Computed values

ZnMnSnO4 (P4122) was studied in r2SCAN+U, where its largest atomic moment equals 4.08 μB, its magnetisation equals 0.00 T and its lead of parallel spins over the best other order equals -15 meV per magnetic atom.
monoclinic Mn$_3$(PO$_4$)$_2$ (P2$_1$/c) was studied in r2SCAN+rVV10, where its largest atomic moment equals 4.19 μB, its magnetisation equals 0.00 T and its lead of parallel spins over the best other order equals -19 meV per magnetic atom.
Within DFT-r2SCAN, orthorhombic LiGdO$_2$ (Pnma) is found to have a largest atomic moment of 6.83 μB, a magnetisation of 0.00 T and a lead of parallel spins over the best other order of -3 meV per magnetic atom.
trigonal NaCrTe$_2$ (P$\bar{3}$m1) was studied in DFT-r2SCAN (remark: the magnetic order is undecided), where its largest atomic moment equals 3.22 μB, its magnetisation equals 0.00 T and its lead of parallel spins over the best other order equals 0.0 meV per magnetic atom. Experiment gives it a saturation moment per atom of 0.65 μB (single crystal, in a saturating field, 2 K, SQUID magnetometry).
orthorhombic Ni$_2$TiO$_4$ (Cmmm) was studied in DFT-r2SCAN, where its largest atomic moment equals 1.58 μB, its magnetisation equals 0.00 T and its lead of parallel spins over the best other order equals -151 meV per magnetic atom.
triclinic FeTiO$_3$ (P$\bar{1}$) was studied in r2SCAN+U, where its largest atomic moment equals 3.42 μB, its magnetisation equals 0.00 T and its lead of parallel spins over the best other order equals -3 meV per magnetic atom. When FeTiO3 (R-3) is measured, the ordered moment is 4 μB (for Fe, approximate, neutron diffraction).
Within DFT-HSE06, monoclinic Gd$_7$BiNi$_8$O$_{16}$ (C2/m) (remark: the magnetic order is undecided) is found to have a largest atomic moment of 6.88 μB, a magnetisation of 0.16 T and a lead of parallel spins over the best other order of -6 meV per magnetic atom.
tetragonal KRuO$_4$ (I4$_1$/a) was studied in DFT-r2SCAN, where its largest atomic moment equals 0.37 μB and its magnetisation equals 0.00 T. In experiments on it, the ordered moment is 0.57 μB (for Ru, 3.5 K, neutron powder diffraction).
Within DFT-r2SCAN, FePt8 (I4/mmm) is found to have a largest atomic moment of 3.58 μB, a magnetisation of 0.51 T, a size of the spin polarisation at Fermi level of 4 % and a lead of parallel spins over the best other order of 44 meV per magnetic atom.
monoclinic Ca$_3$SnV$_4$(PO$_4$)$_8$ (Cm) was studied in r2SCAN+U, where its largest atomic moment equals 0.80 μB, its magnetisation equals 0.00 T and its lead of parallel spins over the best other order equals -2 meV per magnetic atom.
tetragonal FePd$_4$ (P4/mmm) was studied in DFT-r2SCAN, where its largest atomic moment equals 3.55 μB, its magnetisation equals 0.75 T, its size of the spin polarisation at Fermi level equals 59 % and its lead of parallel spins over the best other order equals 7 meV per magnetic atom.
monoclinic AgZnB$_4$C$_{16}$N$_{16}$ (C2/m) was studied in r2SCAN+rVV10 (remark: the magnetic order is undecided), where its largest atomic moment equals 0.60 μB, its magnetisation equals 0.02 T and its lead of parallel spins over the best other order equals -1 meV per magnetic atom.
Within r2SCAN+rVV10, hexagonal Y$_3$In (P6$_3$/mmc) is found to have a largest atomic moment of 0.38 μB, a magnetisation of 0.18 T, a size of the spin polarisation at Fermi level of 61 % and a lead of parallel spins over the best other order of 12 meV per magnetic atom.
Within DFT-r2SCAN, Heusler UNi$_2$Sn is found to have a largest atomic moment of 1.92 μB, a magnetisation of 0.00 T, a size of the spin polarisation at Fermi level of 0.00 % and a lead of parallel spins over the best other order of -44 meV per magnetic atom.
tetragonal Rh$_2$VSn (I4/mmm) was studied in DFT-r2SCAN, where its largest atomic moment equals 1.80 μB, its magnetisation equals 0.00 T, its size of the spin polarisation at Fermi level equals 0.00 % and its lead of parallel spins over the best other order equals -7 meV per magnetic atom.
Mg8Hg3RuS12 (P1) was studied in DFT-r2SCAN, where its largest atomic moment equals 1.22 μB and its magnetisation equals 0.04 T.
Within DFT-r2SCAN, orthorhombic V$_{12}$CuGe$_3$ (Pmmm) is found to have a largest atomic moment of 0.99 μB, a magnetisation of 0.00 T, a size of the spin polarisation at Fermi level of 0.00 % and a lead of parallel spins over the best other order of -11 meV per magnetic atom.
monoclinic CsMn(SCN)$_3$ (P2$_1$/c) was studied in r2SCAN+rVV10, where its largest atomic moment equals 4.07 μB, its magnetisation equals 0.00 T and its lead of parallel spins over the best other order equals -23 meV per magnetic atom.
Within r2SCANh, monoclinic Zn$_8$PdAl$_{15}$O$_{32}$ (C2/m) (remark: the magnetic order is undecided) is found to have a largest atomic moment of 0.57 μB and a magnetisation of 0.02 T.
GdInBr6 (C2) was studied in r2SCAN+rVV10 (remark: the magnetic order is undecided), where its largest atomic moment equals 6.97 μB, its magnetisation equals 0.31 T and its lead of parallel spins over the best other order equals 0.0 meV per magnetic atom.
orthorhombic Gd$_3$ScO$_6$ (Cmc2$_1$) was studied in DFT-r2SCAN (remark: the magnetic order is undecided), where its largest atomic moment equals 6.86 μB, its magnetisation equals 0.00 T and its lead of parallel spins over the best other order equals -4 meV per magnetic atom.
Within DFT-r2SCAN, ScPuO4 (R-3m) is found to have a largest atomic moment of 2.81 μB, a magnetisation of 0.50 T and a lead of parallel spins over the best other order of 3 meV per magnetic atom.
monoclinic Cd$_{24}$Zn$_7$CoO$_{32}$ (Cm) was studied in DFT-r2SCAN (remark: the magnetic order is undecided), where its largest atomic moment equals 2.60 μB, its magnetisation equals 0.04 T, its size of the spin polarisation at Fermi level equals 82 % and its lead of parallel spins over the best other order equals 0.0 meV per magnetic atom.
Within DFT-HSE06, monoclinic Mg$_4$CdAl$_3$Cr$_4$S$_{16}$ (P2/m) (remark: the magnetic order is undecided) is found to have a largest atomic moment of 2.84 μB, a magnetisation of 0.00 T and a lead of parallel spins over the best other order of -2 meV per magnetic atom.